First-principles data

formula, space group, system, experiment, functional, remark, result
InAlN2, P3m1, +1% biaxial strain in the (0001) plane, -, PET-OMat-S (machine-learned potential), without LO-TO splitting, highest zone-center phonon 685 cm-1
zinc metasilicate, R32, -, "ZnSiO3 (phase not stated): formation enthalpy -294.6 kcal/mol, or -2.555 eV/atom (298 K)", WC, -, formation energy -2.19 eV/atom
Li₂GaAlGe₂, Ima2, -, -, DFT-r2SCAN, doubtful: it includes the strain energy of another functional's geometry, formation energy -0.33 eV/atom
Mn₂SbCl, P6̄m2, -, -, DFT-PBE, -, volume 22.4 Å³/atom
GeSi₂N₄, Cc, -, -, PBE+D3(BJ), -, calculated smallest direct gap 3.565 eV
Sr₂PVO₆, P4/mmm, -, -, DFT-PBEsol, -, magnetic moment 0.14 μB/atom
CePtBi, F4̄3m, -, -, DFT-PBE, -, mean Fermi velocity 0.458 10⁵ m/s; largest spin moment on one atom 0.770 μB
Ba₂ZrTiO₆, P4/mmm, +1% strain applied along the [110] axis, -, DFT-PBEsol, -, volume 13.7 Å³/atom
Y₃Sc₂AlN₆, Cm, biaxially strained by +0.8% in the (100) plane, -, DFT-PBEsol, -, "energy relative to the unstrained cell 1.778 meV/atom; mean in-plane stress, positive in tension 2.963 GPa"
Ga₃Al₂N₄As, R3m, -, -, DFT-PBE, -, formation energy -0.55 eV/atom
SnSi2Ge3, Imm2, "+2.4% biaxial strain in the (001) plane, other dimensions held", -, DFT-r2SCAN, -, calculated band gap 0.30 eV
tetragonal barium dioxide, -, -, volume 16.33 Å³/atom (diffraction), DFT-PBEsol, -, volume 16.0 Å³/atom